First-principles data

Experimentally, unstrained SiO2 (rutile (stishovite), P42/mnm) has a highest zone-centre phonon of 967 cm⁻¹ (Raman scattering). When high quartz (silica) (+1.5% biaxial strain parallel to (0001)) is calculated with PET-OMat-S (machine-learned potential) (remark: without LO-TO splitting), the top optical phonon is 1149 cm⁻¹.
When gamma-MoC (space group P-6m2) (+1.5% shear strain between [1-100] and [11-20]) is calculated with DFT (PBE) (remark: without LO-TO splitting), the top optical phonon is 592 cm⁻¹.
When orthorhombic ditungsten carbide is calculated with PET-OMat-S (machine-learned potential) (remark: without LO-TO splitting), the top optical phonon is 710 cm⁻¹.
We ran DFT (PBEsol) on CaMg2PBi (space group P3m1) (+3.6% biaxial strain in the (11-20) plane, other dimensions held) (remark: without LO-TO splitting) and found that its top optical phonon is 270 cm⁻¹.